Simulation summary

Formula	Symmetry	System	lab value	Functional	Remark	Valence band maximum below the vacuum level [eV]
Hg2P3Cl	C2/c	(001) surface, 11.2 Å film	-	DFT-PBEsol	-	5.15
InGaO3	R-3	(0001) surface, 19.1 Å film	-	HSE06@PBE	-	7.43
platinum(IV) sulfide	P-3m1	2D sheet, 1L	-	rVV10	-	6.51
antimony tritelluride	Pnma	2D sheet, 2 ML	-	HSE06@PBE	-	4.73
cadmium(II) chloride	R-3m	2D sheet, 3 ML	-	DFT (LDA)	-	8.27
M'-YTaO4	P2/c	(010) surface, 5.4 Å film	-	DFT-PBE	-	7.72
Sn2Si3C2Ge3	Cm	(010) surface, 3.8 Å film	-	DFT (LDA)	-	4.92
thorite (thorium orthosilicate)	-	(110) surface, d_slab = 12.6 Å	-	DFT (LDA)	-	7.33
SnSSe	Cm	sheet, 1 layer	-	DFT (LDA)	-	6.38
rock-salt scandium mononitride (110)	-	d_slab = 9.5 Å	-	DFT (LDA)	-	3.67
ordered CdSe0.5Te0.5 (11-20)	P3m1	d_slab = 11.0 Å	-	r²SCAN+D3(BJ)	-	5.66
tetragonal bismuthyl chloride	-	2D sheet, 3 ML	-	HSE06@PBE	-	8.22
ordered AlIn0.5Ga0.5O3 (10-10)	P-3m1	d_slab = 10.9 Å	-	revPBE	-	5.67
alpha-quartz silicon dioxide (0001)	P3221	d_slab = 9.1 Å	SiO2 (amorphous): ionisation energy = 9.4 eV	DFT-PBEsol	-	8.36
PbCaH4 (100)	Pmn21	d_slab = 5.4 Å	-	DFT-PBEsol	-	3.43
ordered Ge0.5Si0.5O2 (010)	P21/c	d_slab = 8.7 Å	-	DFT-r2SCAN	-	8.88
indium(III) phosphide (110)	-	d_slab = 12.6 Å	ionisation energy = 5.85 eV ((110) face, photoemission)	DFT (LDA)	-	5.36
SrCu2O3 (100)	Pmmn	d_slab = 8.0 Å	-	DFT-PBE	-	4.22
chalcopyrite CuInSe2	I-42d	(110) surface, 6.1 Å film	CuInSe2 (I-42d): ionisation energy = 5.65 eV (single crystal, (011) face, photoelectron spectroscopy)	DFT-PBEsol	-	5.15
CaMgGe	F-43m	(110) surface, 19.2 Å film	-	DFT-PBE	-	3.66
NaBeAs (11-20)	P63/mmc	d_slab = 3.8 Å	-	SCAN	-	4.33
BiSbSeTe2	C2/m	sheet, 2 layers	-	DFT-PBEsol	-	4.93
ZrSnS4 (110)	Imma	d_slab = 7.7 Å	-	DFT-PBEsol	-	6.19
ordered SnTe0.375S0.125Se0.5	-	2D sheet	-	DFT-PBE	-	3.86
Ga2AlSb3 (100)	Imm2	d_slab = 6.6 Å	-	HSEsol	-	5.15
ordered HgS0.5Se0.5 (010)	Cm	d_slab = 8.5 Å	-	DFT-PBEsol	-	5.55
LiInO2	I41/amd	(110) surface, 6.1 Å film	-	DFT-PBEsol	-	5.55
Ag2Se	P212121	(100) surface, 6.7 Å film	-	DFT-PBEsol	-	5.17
ilmenite-type LN (0001)	-	d_slab = 4.7 Å	-	DFT-PBEsol	-	6.65
ordered WS0.5Se1.5	Pmc21	2D sheet, 1L	-	PBE+D3(BJ)	doubtful	5.34
lonsdaleite (carbon)	-	(10-10) surface, H-terminated 4.4 Å slab	-	DFT-PBE	-	3.64
SnSb2Te4	R-3m	2D sheet, 1L	-	DFT-r2SCAN	-	5.03